Computed values

CuNi2Co3 in #164 was studied in SevenNet-l3i5 (machine-learned potential), where its volume equals 11.0 Å³/atom.
PbBaPI in #25 was studied in DFT-PBE (remark: without LO-TO splitting), where its highest zone-center phonon equals 248 cm-1.
Within BLYP+D3, ordered PbBr0.5I1.5 in #156 is found to have a formation energy of -1.20 eV/atom.
Within DFT-PBEsol, Sn3S4Se2 in Cm is found to have a theoretical smallest direct gap of 0.846 eV.
Within DFT (LDA), ordered NaMg0.5Zn0.5As in #115 ((001)-plane biaxial strain: -1%) is found to have a volume of 19.9 Å³/atom.
Within DFT-PBE, As in Pm-3m (remark: doubtful) is found to have a density of states within about 0.2 eV of the Fermi level of 0.427 states/eV per atom.
Within DFT-PBEsol, Fe3Pt2Ni in P4/mmm (remark: not the ground state) is found to have a magnetic moment of 1.67 μB/atom.
Within DFT-PBEsol, ordered In0.5Ga0.5S0.25Se0.75 in #156 (uniaxial strain ε = -2% along [11-20]) (remark: doubtful: it includes the strain energy of another functional's geometry) is found to have an energy relative to the unstrained cell of 0.934 meV/atom.
ordered NaTa0.5Nb0.5O3 in #123 ((001)-plane biaxial strain: -1.5%) was studied in DFT-PBE (remark: doubtful), where its hole mass (harmonic mean over directions) equals 1.661 m_e.
Within WC, PtMn3Te4 in #12 (spin polarization neglected) is found to have a density of states within about 0.4 eV of the Fermi level of 1.142 states/eV per atom.
CuLuSrS3 in #63 ((001)-plane biaxial strain: +3%) was studied in DFT-r2SCAN, where its longest distance from Sr to its first shell of neighbours equals 3.162 Å and its strain normal to the (001) plane equals -1.352 %.
antiferroelectric orthorhombic lead hafnium oxide (uniaxial strain ε = -0.5% along [010]) was studied in DFT-PBE, where its electron effective mass equals 0.34 m_e.
ordered Sn0.75Ge0.25O2 in #65 was studied in DFT-r2SCAN, where its lowest optical phonon at the zone centre (negative if imaginary) equals 124.5 cm⁻¹.
cubic perovskite rubidium calcium trifluoride was studied in DFT (LDA), where its lowest optical phonon at the zone centre (negative if imaginary) equals 56.83 cm⁻¹.
GeSSe in #164 ((0001)-plane biaxial strain: +1.5%) was studied in PBE+D3(BJ), where its strain normal to the (0001) plane equals -1.601 %.
As measured, La2O3 (P-3m1) has a formation enthalpy of -1793 kJ/mol (298 K, combustion calorimetry). Within PBE+D3(BJ), lanthanum sesquioxide (La2O3) in #62 (remark: doubtful: it includes the strain energy of another functional's geometry) is found to have a formation energy of -3.35 eV/atom.
Within MEAM (force field), PdNi3 in #194 is found to have a shear modulus (Hill average) of 77.66 GPa, a Young's modulus (Hill average) of 204.6 GPa, an energy relative to the Fm-3m structure of -145.6 meV/atom, a Poisson's ratio (Hill average) of 0.317, a longitudinal speed of sound in a polycrystal of 5.466 km/s and a transverse speed of sound in a polycrystal of 2.828 km/s.
Within bond-order (force field), wurtzite gallium monoarsenide (strained +2.25% in shear between [11-20] and [1-100]) is found to have an energy relative to the unstrained cell of 1.475 meV/atom and a shear stress of 0.922 GPa.
Within rVV10, Sn4S2TeSe in Pm (-1.2% biaxial strain in the (001) plane) is found to have a hole mass (harmonic mean over directions) of 0.560 m_e, an energy relative to the unstrained cell of 1.869 meV/atom and a mean in-plane stress, positive in tension of -0.885 GPa.
CaNaBr3 in #221 was studied in HSE06@PBE, where its theoretical smallest direct gap equals 4.469 eV.
Within PW91, NiMgO2 in #227 (remark: doubtful: it includes the strain energy of another functional's geometry) is found to have a formation energy of -1.73 eV/atom.
vanadium(III) nitride (VN) in #225 (keeping the NbN lattice) was studied in rSCAN, where its magnetic moment equals 0.92 μB/atom.
Experiment gives KFeF3 (Pm-3m) a volume of 13.98 Å³/atom (diffraction). potassium trifluoroferrate(II) (KFeF3) in #123 was studied in DFT-PBEsol, where its volume equals 13.6 Å³/atom.
Within SevenNet-0+D3(BJ) (machine-learned potential), Cs2CdSe2O6 in R-3m is found to have a formation energy of -1.37 eV/atom.
NbW4Ge3Si7 in Cm was studied in PET-OMat-S (machine-learned potential), where its formation energy equals -0.23 eV/atom.
Within DFT-PBEsol, Ba3ZrTi2Se9 in P4mm (+2.4% biaxial strain in the (100) plane, other dimensions held) is found to have a theoretical band gap of 0.00 eV.
Experimentally, BP (F-43m) has a highest zone-centre phonon of 794 cm⁻¹ (zinc blende, 300 K, Raman scattering). Within DFT-PBE, zinc-blende boron monophosphide (remark: without LO-TO splitting) is found to have a highest zone-center phonon of 799 cm-1.
Within DFT-PBE, ordered Hf0.5Ti0.5Si2 in #38 ((010)-plane biaxial strain: -0.5%) is found to have a density of states within about 0.2 eV of the Fermi level of 0.239 states/eV per atom, an energy relative to the unstrained cell of 0.671 meV/atom and a mean in-plane stress, positive in tension of -1.232 GPa.
Within DFT-PBE, ordered Sn0.1875Si0.3125Ge0.5 in #8 (Cm configuration, 46% heteroatomic pairs) is found to have a volume of 24.8 Å³/atom.
Cs2FI in #166 (at a pressure of 6 GPa) was studied in DFT-PBE, where its theoretical band gap equals 3.48 eV.
Within DFT-PBE, Ge5Si9 in R3m (+3% biaxial strain in the (10-10) plane, other dimensions held) is found to have a theoretical band gap of 0.20 eV.
Within DFT-PBE, TaVSr2O6 in #123 is found to have a density of 6.514 g/cm³, a mean distance to the nearest neighbour of 2.155 Å, a lattice constant a of 5.670 Å, a lattice constant c of 3.989 Å and a mean distance from the Ta site to its 6 nearest neighbours of 1.986 Å.